Simulation summary

| Compound | Symmetry | System | Functional | Remark | Result | lab value |
|---|---|---|---|---|---|---|
| CdSn3TeSSe2 | Amm2 | - | r²SCAN | - | N(E) within ~0.2 eV of EF 0.081 states/eV per atom | - |
| In6AlN6Sb | R3m | - | HLE17 | - | N(E) within ~0.4 eV of EF 0.120 states/eV per atom | - |
| BaS3 | Aea2 | -2.4% uniaxial strain along [010] | HSE06 | - | theoretical smallest valence-to-conduction band gap at the same k-point 2.204 eV | BaS3 (P-421m): optical gap = 2.6 eV (give or take 0.1, at room temperature, from a Tauc plot of transmittance, on a polycrystalline film) |
| Ni6In5Sn | R32 | +2.25% shear strain between [0001] and [1-100] | AM05 | - | N(E) within ~0.4 eV of EF 0.543 states/eV per atom | - |
| Hg4SSeTe2 | I-42m | - | r²SCAN | - | unit-cell edge length a 6.329 Å; lattice parameter c 12.58 Å; ρ 7.700 g/cc; mean nearest-neighbour (NN) spacing 2.671 Å; average distance d_avg from Hg to the 4 nearest atoms 2.738 Å | - |
| In2Ga5AlN8 | P3m1 | - | PET-MAD-S 1.6 (machine-learned potential) | - | heat of formation -0.59 eV atom⁻¹ | - |
| PtNi2Si2 | P4/mbm | - | MACE-MPA-0 (machine-learned potential) | - | average volume per atom 12.3 Å^3/atom | - |
| Na2LiSbSe4 | I-4 | - | r²SCAN | - | reciprocal of the direction-averaged inverse hole effective mass 1.312 m_e | - |
| VMoTaO6 | P42nm | - | AM05 | not the ground state | net magnetization 0.44 μ_B/atom | - |
| tristrontium aluminate | I4/mmm | -0.8% biaxial strain in the (001) plane | r²SCAN | - | ΔE vs. the undeformed cell 1.866 meV/atom; mean in-plane normal stress in the tension-positive convention -2.701 GPa | - |
| antifluorite magnesium methanide | - | +1.5% biaxial strain in the (001) plane | HSE06 | - | average volume per atom 13.6 Å^3/atom | - |
| YLiAu4 | R3m | on the lattice of YPdAu4 | HSEsol | - | theoretical band gap 0.00 eV | - |